Simulation summary

We ran PBE+U on Li5FeTi6O16 (Pm) and found that its atomic volume is 10.7 Å³ per atom.
We ran GGA-PBE on an ultrathin sheet of NbSe2 (in-plane εxx = εyy = +1.2%) (remark: without LO-TO splitting) and found that its highest phonon wavenumber at q = 0 (without LO–TO splitting) is 277 1/cm.
When Li3ScF2Cl4 (I4/mmm) is calculated with r²SCAN (remark: doubtful), the effective mass of electrons is 2.50 mₑ.
When an ultrathin sheet of SnPtS2Se2 (in-plane εxx = εyy = +1.6%) is calculated with GGA-PBE (remark: doubtful: the result may have an error that comes from the set-up or the analysis), the effective mass of electrons is 0.52 mₑ.
When Cs3VF8 (P63mc) is calculated with PBE+U, the net spin moment is 0.00 Bohr magnetons per atom.
When a sheet of Hf2SnS3Se3 (-1.5% biaxial strain in its plane) is calculated with GGA-PBEsol, the direction-averaged hole mass mh (harmonic mean) is 0.214 mₑ.
We ran PET-OMAD-S (machine-learned potential) on MgSc2C2 (P-3m1) and found that its atomic volume is 13.1 Å³ per atom.
We ran r²SCAN+D3(BJ) on TiOCl (Pmmn) (+3% (001) biaxial strain, out-of-plane dimension fixed) (remark: doubtful) and found that its energy relative to the unstrained structure is 20.58 meV per atom and its mean in-plane stress σ∥ (positive = tensile) is 5.392 GPa.
When In2AlP3 (I-4m2) is calculated with HSE06@PBE, the calculated smallest direct gap is 2.092 eV.
When NbAs (I41md) (+1.2% biaxial strain in the (001) plane) is calculated with GGA-PBE, the min. optical phonon freq. at Γ (imag. as negative) is 142.4 1/cm.
When Na2AgSbO4 (P-6m2) is calculated with PBE+D4, the density of states within about 0.2 eV of the Fermi energy is 0.232 states/eV per atom.
We ran LDA (VWN) on SiTa (I-4m2) and found that its density of states within about 0.2 eV of the Fermi energy is 0.537 states/eV per atom and its avg. Fermi velocity vF is 6.137 10⁵ m/s.
When SnCO4 (I-4) is calculated with GW (G₀W₀@PBE), the calculated smallest direct gap is 5.259 eV.
When Ba2ZrRuO6 (P4/mmm) is calculated with GGA-PBEsol (remark: not the ground state), the density of states within about 0.2 eV of the Fermi energy is 0.444 states/eV per atom, the spin polarization near the Fermi level is 7.21 % and the max. atomic spin moment ms is 0.476 μ_B.
We ran GGA-PBEsol on GaAlAs2 (F-43m) (remark: doubtful: it includes the strain energy of another functional's geometry) and found that its energy per atom referenced to the R3m atomic arrangement is 0.017 meV per atom.
When Li2AlInI6 (Fm-3m) is calculated with PET-OMat-S (machine-learned potential) (remark: without LO-TO splitting), the highest phonon wavenumber at q = 0 (without LO–TO splitting) is 216 1/cm.
When MoO2 (Fm-3m) is calculated with GGA-PBEsol (remark: doubtful), the atomic volume is 9.8 Å³ per atom. Experiment gives MoO2 (P21/c) a volume of 10.96 Å³/atom (diffraction).
We ran PBE+D3(BJ) on InGaAlAs3 (Imm2) (uniaxial [010] strain of -0.5%) and found that its calculated electronic band gap is 0.26 eV.
We ran PET-MAD-S 1.6 (machine-learned potential) on ZrNb5N6 (Cmmm) (6 GPa) and found that its atomic volume is 10.8 Å³ per atom.
When an ultrathin sheet of InSbSe3 (in the unit cell of BiSbSe3) is calculated with GGA-PBEsol, the average nearest-neighbor distance ⟨dNN⟩ is 2.766 Å, the height difference Δz between the highest and lowest atoms is 6.396 Å and the average distance from the In site to its 6 nearest neighbors is 2.803 Å.
We ran SevenNet-0 (machine-learned potential) on AgZn2InS4 (I-42m) and found that its elastic modulus C44 is 27.87 GPa, its ν_VRH is 0.346, its aggregate compressional wave velocity VP is 4.439 km s⁻¹, its polycrystalline shear wave velocity is 2.155 km s⁻¹ and its ΘD (elastic) is 254.9 K.
We ran vdW-DF-cx on PtNi3Ge4 (Pm) (+4.5% biaxial strain in the (001) plane) and found that its electronic density of states at the Fermi level N(EF) is 0.309 states/eV per atom.
When Co2PtNiSi4 (Pm) is calculated with GGA-PBEsol, the atomic volume is 12.5 Å³ per atom.
When VNiP (F-43m) is calculated with SevenNet-l3i5 (machine-learned potential), the elastic modulus C11 is 254.0 GPa, the elastic modulus C12 is 184.5 GPa and the elastic modulus C44 is -11.73 GPa.
We ran WC on LaZn (Pm-3m) and found that its density of states within about 0.2 eV of the Fermi energy is 1.004 states/eV per atom and its avg. Fermi velocity vF is 4.431 10⁵ m/s.
We ran PW91 on LaBi2 (Cmce) and found that its atomic volume is 33.8 Å³ per atom.
When Mn2Ir4HgGe (R-3m) is calculated with r²SCAN, the density of states within about 0.2 eV of the Fermi energy is 0.494 states/eV per atom, the spin polarization near the Fermi level is 67.78 % and the max. atomic spin moment ms is 3.783 μ_B.
When an ultrathin sheet of MoReS4 (in-plane εxx = εyy = -1.6%) is calculated with r²SCAN, the calculated electronic band gap is 0.00 eV.
When MgZn5S3Se3 (P3m1) is calculated with SevenNet-0 (machine-learned potential), the ΔHf is -0.85 eV atom⁻¹.
When B2 LiHg (uniaxial ε_[110] = +1.5%, ε⊥ = 0) is calculated with PET-OMat-S (machine-learned potential), the min. optical phonon freq. at Γ (imag. as negative) is 228.8 1/cm.
When PbZnSeTe (R3m) is calculated with GGA-PBEsol, the atomic volume is 33.0 Å³ per atom.
When TiNiAl2 (Pmc21) (biaxial ε∥ = +2%, (100) plane) is calculated with GGA-PBEsol, the density of states within about 0.2 eV of the Fermi energy is 0.802 states/eV per atom, the energy relative to the unstrained structure is 6.715 meV per atom and the mean in-plane stress σ∥ (positive = tensile) is 4.124 GPa.